Calculations on the (010) surface of Zr2NiZnAl2 (space group C2/m) (7.6 Å film) with DFT-LDA yield a workfunction of 3.87 eV.
Calculations on an ultrathin sheet of 2H-tantalum(IV) sulfide (3-layer) with rVV10 yield a workfunction of 6.09 eV. Experiment gives TaS2 (P63/mmc) a work function of 5.6 eV.
Calculations on the MgCuZnO₃ (112̄0) surface (space group No. 156) (8.0 Å thick) with DFT (PBEsol) yield a workfunction of 4.91 eV.
Calculations on the (11-20) surface of WCr2P3 (space group P-6m2) (4.7 Å film) with r2SCAN meta-GGA (remark: doubtful) yield a workfunction of 4.92 eV.
With DFT (PBEsol), we obtain for the HfNb₃Ti₂C₆ (100) surface (space group No. 12) (13.3 Å thick) a workfunction of 3.89 eV.
With r2SCAN meta-GGA, we obtain for the B2 ZrOs (110) surface (11.6 Å thick) a workfunction of 4.39 eV.
Calculations on the fcc copper (311) surface (14.0 Å thick) with r2SCAN meta-GGA yield a workfunction of 4.46 eV. Measurements on the (311) surface of Cu (Fm-3m) find a work function of 4.42 eV ((311) face).
With vdW-DF2, we obtain for the CoPdNi (112̄0) surface (space group No. 156) (5.2 Å thick) a workfunction of 4.55 eV.
Calculations on a (111)-oriented film of LiCd (t ≈ 8 Å, outermost Cd atoms replaced with In) with DFT (PBE) yield a workfunction of 4.16 eV.
Calculations on the (100) surface of GaBi (space group P4/nmm) (7.0 Å film) with MS2 yield a workfunction of 4.33 eV.
Calculations on the ThRh₂Si₂ (100) surface (space group No. 139) (8.1 Å thick) with DFT (PBEsol) yield a workfunction of 4.19 eV.
With optB86b-vdW, we obtain for the Pb₂SnSe₃ (100) surface (space group No. 139) (6.4 Å thick) (remark: doubtful) a workfunction of 4.34 eV.
With r2SCAN meta-GGA, we obtain for the TaMo (100) surface (space group No. 65) (8.0 Å thick) a workfunction of 3.86 eV.
With DFT (PBE), we obtain for a (001) film of TiSi2 (about 8 Å thick, with Ta for the outermost Ti) a workfunction of 4.29 eV.
With r2SCAN+D3(BJ), we obtain for a (001)-oriented film of Sr₂AuC (~10 Å thick) a workfunction of 2.85 eV.
Calculations on the Zr₆CN₅ (100) surface (space group No. 12) (9.8 Å thick) with DFT (PBE) yield a workfunction of 2.60 eV.
With LDA+SOC, we obtain for a (010)-oriented film of TiSi (titanium monosilicide) (~8 Å thick) a workfunction of 3.84 eV.
With DFT (PBE), we obtain for the NaCl-type tin antimonide (110) surface (8.6 Å thick) a workfunction of 4.68 eV.
With DFT (PBE), we obtain for the Pd₄Ni₂Si₃ (010) surface (space group No. 38) (21.2 Å thick) a workfunction of 4.58 eV.
With DFT (PBEsol), we obtain for the Y₂CO (101̄0) surface (space group No. 166) (4.0 Å thick) a workfunction of 3.19 eV.
Calculations on the Mn₂FeGe (100) surface (space group No. 40) (8.3 Å thick) with rVV10 yield a workfunction of 4.80 eV.
Calculations on a (100) film of VO2 (about 11 Å thick, with Se for the outermost O) with DFT (PBE) (remark: doubtful) yield a workfunction of 4.88 eV.
Calculations on the (111) surface of PtAg3 (space group Pm-3m) (9.3 Å film) with PW91 yield a workfunction of 4.83 eV.
Calculations on a (0001) film of Ag (about 7 Å thick, with Au for the outermost Ag) with RPBE yield a workfunction of 4.93 eV.